- S1 Se1 Sn1 [P2$_{1}$/m], 2D sheet, N = 2 layers: r2SCAN+D3(BJ) calculated min. direct gap 1.365 eV
- InTe [P63/mmc]: PET-OMat-S (machine-learned potential) (remark: doubtful: it includes the strain energy of another functional's geometry) formation energy -0.35 eV/atom; vs lab value: InTe (I4/mcm): formation enthalpy -71.2 kJ/mol (298.15 K, direct synthesis in a calorimetric bomb)
- Cd1 Hg1 S1 Te1(11$\bar{2}$0) surface [P3m1], 8.7 Å thick: PBEsol ionisation energy 5.49 eV
- N2 Nb1 Ti1(001) surface [I4$_{1}$/amd], 6.5 Å thick: PBE vacuum work function 2.88 eV
- Al2 As1 Ga3 Sb4 [Cm]: PET-OMAD-S (machine-learned potential) wavenumber of the lowest-lying optical phonon at the Brillouin zone centre (negative if imaginary) 51.21 cm⁻¹
- corundum-type Ga$_{2}$O$_{3}$(0001) surface, 4.5 Å thick: LDA EA 4.12 eV; vs lab value: Ga2O3 (β): electron affinity 4 eV (bulk)
- HfZrS4 [P21/m], (010) surface, 7.5 Å film: PBE (remark: doubtful: it includes the strain energy of another functional's geometry) surface energy σ 0.66 J/m²
- FeCl3, sheet: PBEsol (remark: not the ground state) EA 6.77 eV
- Cd2 Mg1 O3 [P$\bar{3}$m1], Vac$_{O}^{0}$ (next to 3 Cd and 3 Mg), 24-atom cell, chemical potentials of the pure elements: SevenNet-l3i5 (machine-learned potential) formation enthalpy 3.72 eV
- double perovskite Cs$_{2}$NaInCl$_{6}$(110) surface, 7.4 Å thick: PBEsol ionisation energy 6.86 eV
- Nb1 O10 Sb3 [Cm]: PBEsol calculated E$_{gap}$ 1.31 eV
- Au1 Pt1(11$\bar{2}$0) surface [R$\bar{3}$m], 8.4 Å thick: PBEsol calculated E$_{gap}$ 0.00 eV; vs lab value: bulk Au0.5Pt0.5 (alloy): band gap 0 eV (metallic, no gap)
- Hf1 O8 Ti2 Zr1 [Pmm2], F$_{O}$ (site 4 of 8), site fraction 1/16: PBE substitution energy E$_{sub}$ 0.14 eV
- Ba2Sr2HfZr3O12 [P4mm]: PBEsol calculated E$_{gap}$ 3.31 eV
- 2H-WTe2 [P63/mmc], sheet, 3 layers: rev-vdW-DF2 cleaving energy 0.38 J/m²
- Al3 In1 O6 [R3], Sn$_{In}$, site fraction 1/4: PBEsol net spin magnetization integrated over the cell 0.925 μ_B, maximum site-projected spin moment 0.311 μ_B
- L12 FeNi$_{3}$: TPSS DOS within ~0.4 eV of E$_{F}$ 0.782 states/eV per atom, spin polarisation of the electronic states near the Fermi level -60.72 %, maximum site-projected spin moment 2.882 μ_B; vs lab value: ordered moment 2.99 μB (Cu3Au type, for Fe, ordered state)
- Ga1 Ge2 Sb1 Te5 [P3m1]: LDA DOS within ~0.4 eV of E$_{F}$ 0.357 states/eV per atom
- Br1 P1 Pt2 [R3m], 2D sheet, N = 2 layers: PBE+D3(BJ) (remark: doubtful) ionisation energy 5.54 eV
- Pb2SnSe3 [I4/mmm], (100) surface, 4.3 Å film: HSE06 calculated E$_{gap}$ 1.93 eV; vs lab value: Pb2SnSe3 (alloy, Fm-3m): band gap 0.1 eV (film, doped, 2 K, infrared Landau-level magneto-spectroscopy)
- Al5 As4 P1(11$\bar{2}$0) surface [R3m], 8.0 Å thick: PBE+D3 ionisation energy 5.35 eV
- orthorhombic PtSi(001) surface, 5.9 Å thick: PBEsol mean nearest-neighbour (NN) spacing 2.438 Å, distance between the top and bottom atomic planes of the slab 4.880 Å, minimum nearest-neighbour distance 2.424 Å
- CrB-type NiB: PBEsol cell volume per atom 7.9 A^3/atom; vs lab value: volume 8.02 Å³/atom (diffraction)
- Ge1 Si1 Ti1(100) surface [Fdd2], 4.9 Å thick: PBE mean nearest-neighbour (NN) spacing 2.381 Å, distance between the top and bottom atomic planes of the slab 3.359 Å, minimum nearest-neighbour distance 2.315 Å